We ran PBE on GeSi3 (space group #115) and found that its theoretical smallest direct gap is 0.638 eV.

We ran PBE0 on Li2CN2 (space group #139) (at 9 GPa) and found that its theoretical smallest direct gap is 5.884 eV.

When GeO2 (space group I41/amd) is calculated with r2SCAN, the theoretical smallest direct gap is 3.546 eV. Experimentally, GeO2 (rutile, P42/mnm) has a band gap of 4.68 eV (10 K, optical absorption).

We ran PBEsol on strontiofluorite (SrF2) (-2.4% biaxial strain in the (001) plane, other dimensions held) and found that its theoretical smallest direct gap is 7.150 eV.

When Li3As (space group #194) is calculated with B3LYP, the theoretical smallest direct gap is 3.206 eV.

We ran LDA on GaAlSb2 (space group #115) (+2.25% biaxial strain in the (001) plane, other dimensions held) (remark: doubtful: the gap is so narrow that the bands may be crossed or inverted) and found that its theoretical smallest direct gap is 0.059 eV.

We ran GW (G0W0 from PBE) on rock-salt LiI (+1.5% biaxial strain in the (001) plane) and found that its theoretical smallest direct gap is 5.987 eV. In the lab, unstrained LiI (Fm-3m) shows a band gap of 6.0 eV.

We ran PBE on Al2PAs (space group P3m1) and found that its theoretical smallest direct gap is 1.850 eV.

When calcite-type InBO3 is calculated with LDA, the theoretical smallest direct gap is 3.622 eV.

We ran HSE06 on wurtzite CdS and found that its theoretical smallest direct gap is 1.968 eV. When it is measured, the band gap is 2.42 eV (wurtzite, at Γ).

When rock-salt SrSe (space group #225) is calculated with GW (G0W0 from PBE), the theoretical smallest direct gap is 4.129 eV. Experiment gives SrSe (Fm-3m) a smallest direct gap of 4.47 eV (single crystal, optical spectra).

When AlAs (at 2 GPa) is calculated with GW (G0W0 from PBE), the theoretical smallest direct gap is 3.193 eV. As measured, AlAs (F-43m) at ambient pressure has a smallest direct gap of 3.02 eV (298 K, at zone centre).

We ran GW (G0W0 from PBE) on MgMoN2 (space group P63/mmc) (at 16 GPa) and found that its theoretical smallest direct gap is 2.220 eV.

We ran GW (G0W0 from PBEsol) on ScGaN2 (space group R-3m) and found that its theoretical smallest direct gap is 4.097 eV.

We ran HSE06@PBE on MgCdSe2 (space group P3m1) (on the lattice of MgZnSe2) and found that its theoretical smallest direct gap is 2.573 eV.

We ran B3LYP on InBN2 (space group #115) (-1% biaxial strain in the (001) plane) and found that its theoretical smallest direct gap is 2.437 eV.